Calculated properties

1. Y2InP (space group R-3m): HSE06 (remark: doubtful: it includes the strain energy of another functional's geometry) ΔHf -1.18 eV/atom
2. Ti4Fe5Al (space group P4/mmm, tetragonal): r²SCAN+rVV10 DOS near EF (about ±0.4 eV) 0.484 states/eV per atom
3. AgZnGaS3 (space group P1): vdW-DF2 mean atomic volume 23.3 Å^3/atom
4. 3R-gallium monoselenide, rhenium on the gallium site (site 2 of 2), with 25% rhenium: vdW-DF3-opt2 calculated HOMO-LUMO gap 0.000 eV
5. tilasite (CaMgAsO4F), phosphorus on the arsenic site, substituted fraction x = 1/4: TASK calculated largest energy gap near the Fermi level 6.609 eV, calculated HOMO-LUMO gap 6.609 eV
6. Bi3AsSe2 (space group C2/c), (010) surface, 6.9 Å film: HSE06 calculated band gap Eg 0.00 eV
7. Al4TiO8 (space group C2/m, monoclinic), lead on the aluminum site (4-fold site), substituted fraction x = 1/12: GW (G0W0 from r²SCAN) calculated HOMO-LUMO gap 1.888 eV
8. indium(II) telluride-I, lithium on the indium site (4-fold site), substituted fraction x = 1/16: PBEsol calculated HOMO-LUMO gap 0.000 eV
9. Co3Ni(11-20) slab (space group R-3m, rhombohedral), 3.7 Å thick: PBEsol surface energy γ 2.87 J m-2
10. ordered Hf0.25Zr0.75Se2 (space group R-3m, rhombohedral), neutral interstitial zirconium, 24-atom supercell, referenced to the pure elements: PET-OMAD-S+D3(BJ) (machine-learned potential) defect formation enthalpy ΔHf -2.62 eV
11. Ta2NbMo3 (space group P4/mmm), neutral Mo-on-Ta antisite, 24-atom cell, from the pure elements: HSE06 (remark: doubtful: it includes the strain energy of another functional's geometry) defect formation enthalpy ΔHf 0.25 eV
12. AuSbS2(001) slab (space group P-1, triclinic), 11.9 Å thick: r2SCAN calculated smallest valence-to-conduction band gap at the same k-point 1.554 eV
13. LaWB4 (space group Cmmm): PBEsol calculated band gap Eg 0.00 eV
14. Sc3Ru4Si (space group P4/mmm, tetragonal), neutral ruthenium-on-silicon antisite defect, calculated in a cell of 32 atoms: AM05 DOS near EF (about ±0.4 eV) 0.843 states/eV per atom
15. In3Ga5TeSe7 (space group P3m1, trigonal), neutral indium vacancy (site 2 of 3), 48-atom supercell, referenced to the pure elements: r²SCAN+D4 defect formation enthalpy ΔHf 2.41 eV
16. In2Al2N3P (space group Pm, monoclinic), arsenic on the nitrogen site (site 1 of 3), substituted fraction x = 1/12: BEEF-vdW (remark: doubtful: it includes the strain energy of another functional's geometry) ΔE_sub 0.01 eV
17. ordered PbS0.5Se0.5(110) slab (space group I41/amd, tetragonal), 4.2 Å thick: LAK EA 2.97 eV
18. Ti4Ru(10-10) slab (space group R-3m, rhombohedral), 7.7 Å thick: HSE06 vacuum work function 3.44 eV
19. IrCoGa2(110) slab (space group P4/mmm, tetragonal), 8.3 Å thick: PBEsol DOS near EF (about ±0.2 eV) 0.613 states/eV per atom, spin polarisation near the Fermi level -4.63 %, highest spin magnetic moment among all atomic sites 0.138 μB
20. Ag7Cu2 (space group P-3m1, trigonal), lead on the silver site (site 2 of 4), substituted fraction x = 1/28: TM (remark: doubtful: it includes the strain energy of another functional's geometry) ΔE_sub 0.54 eV
21. Ag2CdGeS4 (space group Pna21), Sn substituting for Ge, 1 in 4: HSE06 calculated largest energy gap near the Fermi level 1.904 eV, calculated HOMO-LUMO gap 1.904 eV [observed: undoped Ag2CdGeS4 (Pna21): band gap = 2.32 eV (UV/vis/NIR diffuse reflectance)]
22. Ti5Mn4Cu (space group P4/mmm), (101) surface, 11.6 Å film: SOGGA (remark: doubtful) net magnetic moment μ 0.38 μ_B/atom
23. BaAuZn2Ge (space group I4mm, tetragonal), neutral zinc-on-germanium antisite defect, calculated in a cell of 25 atoms: r²SCAN+SOC DOS near EF (about ±0.4 eV) 0.361 states/eV per atom
24. WIr7 (space group Fm-3m, cubic), neutral tungsten-on-iridium antisite defect (next to 12 Ir), calculated in a cell of 32 atoms: r2SCAN DOS near EF (about ±0.4 eV) 0.714 states/eV per atom
25. VMnFeAl (space group F-43m, cubic): PET-OMat-S (machine-learned potential) lowest zone-center optical phonon frequency (negative if imaginary) 232.4 cm-1
26. Fe13Co2Ir (space group P4/mmm, tetragonal): PBEsol isotropic Poisson ratio (VRH) 0.290, longitudinal sound velocity vl (polycrystalline) 6.064 km s⁻¹, speed of sound (shear waves, polycrystal) 3.297 km s⁻¹, Debye temperature ΘD from the average sound velocity 488.2 K
27. ZrAuAl2, (001)-oriented slab, film thickness ~13 Å, plane indexed on the ordered lattice, Sn replacing the outermost Al atoms: TM vacuum work function 4.54 eV
28. K2HfPoO6 (space group Fm-3m, cubic), niobium on the hafnium site, substituted fraction x = 1/4: r2SCAN (remark: doubtful) ΔE_sub 1.29 eV
29. TeP2O6F2 (space group P-3): HSE06+D3 (remark: doubtful: two programs disagree under rev-vdW-DF2) hole conductivity effective mass (directional harmonic mean) 2.691 mₑ
30. BaSrPdAg(110) slab (space group F-43m, cubic), 13.5 Å thick: LDA (remark: doubtful: it includes the strain energy of another functional's geometry) surface energy γ 0.57 J m-2
31. Zr2Ti3Ir (space group R-3m), W substituting for Ti, 1 in 12: TM DOS near EF (about ±0.4 eV) 1.120 states/eV per atom
32. BaSrPt2Ga2 (space group P-3m1, trigonal), lanthanum on the barium site, substituted fraction x = 1/4: optB86b-vdW DOS near EF (about ±0.4 eV) 0.686 states/eV per atom